Formula  Symmetry  Case  Theory  Remark  Result  measured
PtGeSi  P-62m  at 3 GPa  DFT (PBEsol)  -  length of lattice vector a 7.585 Å; unit-cell edge length c 2.760 Å; density 10.72 g/cm^3; mean distance to the closest neighbouring atom 2.609 Å; mean distance between the germanium site and the 4 closest atoms 2.627 Å  -
CaPt5  P6/mmm  +1% biaxial strain in the (11-20) plane  DFT (PBEsol)  -  length of lattice vector a 5.343 Å; unit-cell edge length c 4.416 Å; density 15.59 g/cm^3; mean distance to the closest neighbouring atom 2.728 Å; minimum first-shell distance around Pt 2.634 Å; longest Pt bond length in the first coordination shell 2.695 Å  unstrained CaPt5 (Cu5Ca type, P6/mmm): a = 5.322, c = 4.368 Å
ordered GeS0.25Se0.75  Pm, No. 6  (001) biaxial strain, ε∥ = -2.4%, ε⊥ = 0  rev-vdW-DF2  -  mean distance to the closest neighbouring atom 2.526 Å; minimum first-shell distance around Ge 2.441 Å; longest Ge bond length in the first coordination shell 2.612 Å  -
MgLu2O4  I4/mmm, No. 139  under 3 GPa pressure  DFT-LDA  -  length of lattice vector a 3.645 Å; unit-cell edge length c 11.24 Å; density 9.742 g/cm^3; mean distance to the closest neighbouring atom 1.955 Å; minimum first-shell distance around O 1.822 Å; longest O bond length in the first coordination shell 2.059 Å  -
ordered HfSe0.5Te1.5  P3m1, No. 156  lattice fixed to that of W2SeTe3  LAK  -  near-Fermi-level density of states (DOS, window half-width ≈ 0.2 eV) 0.735 states/eV per atom  -
LaIr3Ge2  P6/mmm, No. 191  ε_[1-100] = +1.5%, uniaxial  MACE-MPA-0 (machine-learned potential)  -  average volume per atom 18 Å^3/atom  -
K2TaSbO6  P4/mmm, No. 123  -  DFT (r2SCAN)  -  ΔHf -2.3 eV/atom  -
rock-salt magnesium sulphide  -  -  DFT (PBEsol)  -  compression modulus 78 GPa  bulk modulus = 78.9 GPa (powder, high-pressure equation of state)
Al4P3N  P-43m, No. 215  -  DFT (PBE)  -  density 2.518 g/cm^3; mean distance to the closest neighbouring atom 2.138 Å; length of lattice vector a 5.213 Å; average Al-site bond length (first coordination sphere) 2.009 Å  -
2H-aluminium phosphide  -  -  RPBE+D3  -  compression modulus 86 GPa  AlP (F-43m): bulk modulus = 95 GPa
PbB2SnO6  R-3, No. 148  -  DFT (PBEsol)  doubtful: it includes the strain energy of another functional's geometry  ΔHf -2.0 eV/atom  -
In3Ga3AlAs7  R3m, No. 160  -  DFT (PBE)  -  ΔHf -0.3 eV/atom  -
delta-titanium mononitride  -  (001) in-plane biaxial strain of +0.75%  GFN1-xTB (tight binding)  without LO-TO splitting  highest-frequency Γ mode without LO–TO splitting 305 cm^-1  -
LiLa4AuO8  Cmmm  +3% uniaxial strain along [001]  DFT (PBE)  -  harmonic mean of the directional hole effective masses 4.017 m₀  -
CsGaS2-mC16  -  (001) in-plane biaxial strain of +2.4%  RPBE  -  energy relative to the unstrained structure 2.183 meV atom⁻¹; average in-plane stress (σxx + σyy)/2 (tensile > 0) 0.345 GPa  -
trigonal selenium  P3_221, No. 154  -2.25% strain along the [11-20] axis, no transverse cell relaxation  revPBE+D3  -  harmonic mean of the directional hole effective masses 0.296 m₀; energy relative to the unstrained structure 1.269 meV atom⁻¹; uniaxial stress (tension positive) -0.701 GPa  unstrained Se (trigonal, P3121): hole mass = 1.4 m_e (density-of-states)